First-principles data

r²SCAN+D4 predicts that CNCl3 [Pnma] has a volume per atom of 24 Å³ per atom. As measured, Te2Br (Pnma) has a volume of 31.98 Å³/atom (diffraction). rev-vdW-DF2 gives Te2Br [Cmmm] a volume per atom of 41 Å³ per atom. When CsTi2Cl7 (P2/c) is measured, the volume is 26.16 Å³/atom (diffraction). r²SCAN predicts that CsTi2Cl7 [P2/c] has a volume per atom of 27 Å³ per atom. When Gd2Zn17 (R-3m) is measured, the volume is 16.19 Å³/atom (diffraction). r²SCAN gives Gd2Zn17 [R-3m] a volume per atom of 16 Å³ per atom. r²SCAN+rVV10 gives AuRhTeBr2 [P21/m] a volume per atom of 27 Å³ per atom. r²SCAN predicts that LiMnSe2 [P3m1] has a volume per atom of 24 Å³ per atom. r²SCAN gives Hf2Rh2In [P4/mbm] a volume per atom of 18 Å³ per atom. r²SCAN+rVV10 predicts that Ba2GaF7 [C2/m] has a volume per atom of 16 Å³ per atom. r²SCANh gives Li2ZnBe2Se4 [P-4m2] a volume per atom of 18 Å³ per atom. r²SCAN predicts that SrCuSb [P63/mmc] has a volume per atom of 26 Å³ per atom. GGA-PBE predicts that HgPtF6 [R-3] has a volume per atom of 15 Å³ per atom. r²SCAN+rVV10 gives K2NaAlAs2 [Ibam] a volume per atom of 27 Å³ per atom. r²SCAN predicts that MoNiSi [Imma] has a volume per atom of 12 Å³ per atom. In the lab, La2CuO4 (Cmce) shows a volume of 13.63 Å³/atom (diffraction). HSE gives T-La2CuO4 [I4/mmm] a volume per atom of 13 Å³ per atom. r²SCAN gives BaCu2O3 [Fddd] a volume per atom of 14 Å³ per atom. GGA-PBE gives RbCr2Cl5 [P4/mmm] a volume per atom of 34 Å³ per atom. r²SCAN gives LuHf3Ti2 [P-62m] a volume per atom of 21 Å³ per atom. GGA-PBE gives InAlF4 [Ama2] a volume per atom of 27 Å³ per atom. r²SCANh predicts that TiSi2O6 [C2/c] has a volume per atom of 14 Å³ per atom. GGA-PBE predicts that Ta2Os5SiB [Pmc21] has a volume per atom of 14 Å³ per atom. r²SCAN gives Sc4Pt4Si7 [I4/mmm] a volume per atom of 16 Å³ per atom. Experiment gives Mn3PdN (Pm-3m) a volume of 12.60 Å³/atom (diffraction). r²SCAN predicts that Mn3PdN antiperovskite has a volume per atom of 13 Å³ per atom. r²SCAN predicts that Co2RhSn [F-43m] has a volume per atom of 14 Å³ per atom. r²SCAN gives Ba6AsN3 [P63/m] a volume per atom of 33 Å³ per atom. r²SCAN gives TaRhSb [F-43m] a volume per atom of 20 Å³ per atom. GGA-PBE gives Mn3Ge [P63/mmc] a volume per atom of 12 Å³ per atom. r²SCAN gives TiPd2Al3 [P4/mmm] a volume per atom of 15 Å³ per atom. r²SCAN predicts that Li2GeSi [P4/mmm] has a volume per atom of 15 Å³ per atom. r²SCAN gives Sr2CmTaO6 [P1] a volume per atom of 15 Å³ per atom. GGA-PBE gives MgSc2O4 [Imma] a volume per atom of 12 Å³ per atom. r²SCAN gives Mg6Ni3Cu [R32] a volume per atom of 16 Å³ per atom. When MnFe2O4 (Fd-3m) is measured, the volume is 10.96 Å³/atom (diffraction). r²SCAN+U gives MnFe2O4 [Imma] a volume per atom of 11 Å³ per atom.